First-principles data

rev-vdW-DF2 predicts that ordered CdS0.5Se0.5 in R-3m, no. 166 has a ΔEf of -0.59 eV/atom.
DFT-PBE predicts that ZrPtSb2Cl2 in P2/m, no. 10 has a mean distance between the antimony site and the 4 closest atoms of 2.845 Å.
GFN1-xTB (tight binding) gives ordered Si0.5Ge0.5 in P-6m2, no. 187 ([11-20] axis strained uniaxially by +0.8%) an energy difference ΔE with respect to the unstrained lattice of 0.514 meV atom⁻¹ and a uniaxial stress (+ tensile, − compressive) of 0.888 GPa.
DFT-r2SCAN gives TaNbCN in Cm, no. 8 (Cm ordering, 62% unlike pairs) (remark: doubtful: it includes the strain energy of another functional's geometry) an energy measured from that of the Cm ordering with an unlike-pair fraction of 75% of -2.138 meV atom⁻¹.
DFT-PBEsol gives YInAl2N4 in P4/mmm, no. 123 (in the unit cell of ScInAl2N4) a C33 of 487.8 GPa, a C44 of 165.9 GPa, a Hill-averaged Poisson ratio of 0.251, a speed of sound (longitudinal, polycrystalline) of 9.036 km/s, a polycrystalline transverse sound velocity of 5.208 km/s and a ΘD (elastic) of 790.2 K.
PBE+D3(BJ) gives PbTiI6 in R3, no. 146 a lowest q = 0 optical phonon frequency ν_opt (minus sign if imaginary) of 27.85 cm⁻¹.
DFT-PBEsol gives Ni2RuCuAl2 in P-4m2, no. 115 (at p = 5 GPa) a density of states N(E) averaged over approximately EF ± 0.2 eV of 0.806 states/eV per atom.
SevenNet-0 (machine-learned potential) gives MgY2Ge2 in P4/mbm, no. 127 ((100) biaxial strain, ε = +1.5%) an energy difference ΔE with respect to the unstrained lattice of 2.929 meV atom⁻¹ and a half-trace of the in-plane stress tensor (compression negative) of 1.369 GPa.
PET-MAD-S 1.6 (machine-learned potential) gives molybdenum tetraboride (MoB4) in Immm, no. 71 ((001) biaxial strain, ε = +1%) a V/N of 8.5 Å³ per atom.
DFT-r2SCAN predicts that In2AlAs3 in I-4m2, no. 119 ((110) biaxial strain, ε = -3.6%) (remark: without LO-TO splitting) has a maximum zone-center phonon frequency (no LO-TO splitting) of 354 cm⁻¹.
DFT-PBEsol gives KCu2BN2 in I4/mmm, no. 139 a V/N of 11.7 Å³ per atom.
DFT-PBEsol gives Ag2CuBi in P3m1 (at 2.5 GPa) a computed band gap Eg of 0.00 eV.
DFT-PBE predicts that Co2PtNi5 in Cmmm, no. 65 has a magnetization M of 0.89 μB per atom.
DFT-r2SCAN gives ZrN in P63/mmc (-4.5% biaxial strain in the (0001) plane, other dimensions held) a density of states N(E) averaged over approximately EF ± 0.2 eV of 0.264 states/eV per atom.
PET-OMat-S (machine-learned potential) gives Hf5ZrCN5 in Cm, no. 8 a ΔEf of -1.70 eV/atom.
DFT-PBEsol gives FeMn2CSn in P4/mmm (+3% uniaxial strain along [100], other dimensions held) a computed band gap Eg of 0.00 eV.
DFT-PBE predicts that infinite-layer SrCuO2 in P4/mmm, no. 123 has a calculated density of 5.603 g/cm³, an average nearest-neighbor distance of 2.139 Å, an a-axis lattice constant of 3.951 Å, a lattice constant c of 3.478 Å and a mean distance between the strontium site and the 8 closest atoms of 2.632 Å. Experiment gives it a = 3.93, c = 3.43 Å (tetragonal). Experiment gives SrCuO2 (Cmcm) a density of 5.32 g/cm³ (single crystal, X-ray density).
DFT-r2SCAN gives Tl4V2O7 in P-3m1 (-1% uniaxial strain along [1-100]) (remark: doubtful) a conduction-band effective mass of 1.40 m0.
MEAM (force field) gives CoCu in P3m1 (-0.5% biaxial strain in the (0001) plane) an energy difference ΔE with respect to the unstrained lattice of 0.562 meV atom⁻¹ and a half-trace of the in-plane stress tensor (compression negative) of -1.583 GPa.
SevenNet-l3i5 (machine-learned potential) gives Si7C in P-43m, no. 215 a V/N of 17.9 Å³ per atom.
Tersoff (force field) gives 21R-SiC in R3m (+3% uniaxial strain along [0001]) a V/N of 10.3 Å³ per atom. In experiments on unstrained SiC (P3m1), the volume is 10.34 Å³/atom (diffraction).
MACE-MPA-0 (machine-learned potential) predicts that ordered Hf0.5Ti0.5O2 in I-4m2, no. 119 has a ΔEf of -3.46 eV/atom. Experimentally, Hf0.5Ti0.5O2 (orthorhombic alpha-PbO2 type, disordered, Pbcn) has a formation enthalpy of -3.513 eV/atom (powder, 298 K, oxide-melt solution calorimetry with tabulated oxide enthalpies).
DFT-PBE predicts that Ta3Nb2VN6 in Pm, no. 6 ((100) biaxial strain, ε = -3%) has a distance from Nb to its farthest first-shell neighbor of 2.334 Å and a lattice strain perpendicular to the (100) planes of 1.926 %.
DFT-PBEsol predicts that LaRe3Si2 in P6/mmm, no. 191 ((0001) biaxial strain, ε = +3%) (remark: doubtful: the k-mesh, or the interpolation on it, may be too coarse) has a density of states N(E) averaged over approximately EF ± 0.2 eV of 0.907 states/eV per atom.